Computed values

compound  symmetry  case  method  remark  result  expt.
RbCrTeO6  P312  at 5 GPa  PBEsol0  -  largest spin moment on one atom 1.140 μB  -
Ag1 Al1 Co2 Te4  I-42m  -  PBEsol  not the ground state; doubtful  formation energy 0.04 eV/atom  -
Hf4 S9 Se1 Zr1  P3m1  -  r2SCAN+D3(BJ)  -  volume 22.6 Å³/atom  -
N4 Sn1 Y2 Zn1  I-42m  -  vdW-DF  -  computed smallest direct gap 1.430 eV  -
Bi1 Sb1 Tl2  P-4m2  -  LDA  -  density of states within about 0.4 eV of the Fermi level 0.216 states/eV per atom  -
Ba1 Cu1 Fe1 Lu1 O5  P4mm  uniaxial strain ε = -0.75% along [110]  r²SCAN  not the ground state  lattice constant a 3.837 Å; lattice constant c 7.753 Å; density 7.445 g/cm³; mean distance to the nearest neighbour 2.057 Å; shortest distance from Cu to its first shell of neighbours 1.925 Å; longest distance from Cu to its first shell of neighbours 1.925 Å  unstrained Ba1 Cu1 Fe1 Lu1 O5 (P4mm): a = 3.857, c = 7.646 Å (powder XRD)
Sn3S4Te2  P3m1  +2% biaxial strain in the (0001) plane  rev-vdW-DF2  -  volume 26.2 Å³/atom  -
Al1 C1 Ti1 W1  P-6m2  uniaxial strain ε = +0.5% along [1-100]  r²SCAN  -  lattice constant a 3.020 Å; lattice constant c 13.62 Å; density 8.382 g/cm³; mean distance to the nearest neighbour 2.280 Å; shortest distance from W to its first shell of neighbours 2.126 Å; longest distance from W to its first shell of neighbours 2.130 Å  -
As1 Ca1 Hg1  C2/m  -  HISS  -  hole mass (harmonic mean over directions) 0.357 m_e  -
Rh3Ni3Ru2Al8  P4/mmm  -  r2SCAN+SOC  -  density of states within about 0.4 eV of the Fermi level 0.328 states/eV per atom  -
As4 Ca2 Ir3  P4mm  [001] axis strained by +1.5%, remaining dimensions unchanged  LDA  doubtful  density of states within about 0.2 eV of the Fermi level 0.406 states/eV per atom  -
Hg1 Mn5 S4 Se2  P3m1  -  r²SCAN  -  magnetic moment 2.08 μB/atom  -
Ga3AlPAs3  P3m1  -  r²SCAN  -  computed band gap 1.28 eV  -
O6 Pb2 Sn1 Zr1  Pm  -  SevenNet-l3i5 (machine-learned potential)  -  formation energy -1.91 eV/atom  -
Cd1 S2 Se2 Zn3  Pmm2  -  HSE06  -  lattice constant a 3.992 Å; lattice constant b 4.012 Å; lattice constant c 11.41 Å; density 4.823 g/cm³; mean distance to the nearest neighbour 2.427 Å  -
UPt2In  I4/mmm  -  PBEsol  -  lattice constant a 4.760 Å; lattice constant c 6.753 Å; density 16.13 g/cm³; mean distance to the nearest neighbour 2.918 Å; shortest distance from U to its first shell of neighbours 2.918 Å; longest distance from U to its first shell of neighbours 2.918 Å  -